DFT results

Q: What does vdW-DF3-opt2 give for ZnTm in Pm-3m?
A: The G (polycrystalline average) is 34.8 GPa, the E_iso is 89.5 GPa, the orientation-averaged Poisson's ratio is 0.287, the elastic stiffness constant C11 is 98.5 GPa, the elastic stiffness constant C12 is 55.9 GPa and the elastic stiffness constant C13 is 55.9 GPa.
When it is measured, the shear modulus is 38.1 GPa (single crystal, 300 K, Hill average of measured single-crystal elastic constants), the Young's modulus is 97 GPa (single crystal, 300 K, Hill average of measured single-crystal elastic constants), the Poisson's ratio is 0.27 (single crystal, 300 K, Hill average of measured single-crystal elastic constants), the C11 is 103 GPa (300 K) and the C12 is 55.2 GPa (at 300 K).

Q: What does HSE06+D3 give for ZnTm2BaO5 in Pnma?
A: The static dielectric constant ε_0 is 17.0.
Experimentally, ZnTm2BaO5 (Pnma) has a static permittivity of 16.1 (at 9.9 GHz).

Task: estimate the BLYP result for C14 Os2La.
Answer: ΔH_f -0.17 eV per atom

Task: estimate the r2SCAN+rVV10 result for rock-salt NaF.
Answer: static dielectric constant ε_0 4.5
Measurements on it find a static permittivity of 5.1.

Q: What does vdW-DF3-opt2 give for Th3Si2 in P4/mbm?
A: The volume is 25.2 Å^3/atom.
Experiment gives Th3Si2 (P4/mbm) a volume of 25.50 Å³/atom (diffraction).

Q: What does B3LYP give for InSb2Se4Br in C2/m (after r2SCAN+rVV10 structural relaxation) (remark: it relaxed far from the starting structure)?
A: The calculated smallest direct gap is 2.08 eV.
As measured, it has a band gap of 1.35 eV (UV-vis diffuse reflectance).

Task: estimate the DFT (r2SCAN) result for AgGdGe in P-62m.
Answer: cohesive energy 4.26 eV per atom

Task: estimate the revPBE result for FeSi-type MnSi.
Answer: calculated band-gap energy 0.00 eV
In the lab, it shows a band gap of 0 eV (a metal, no gap).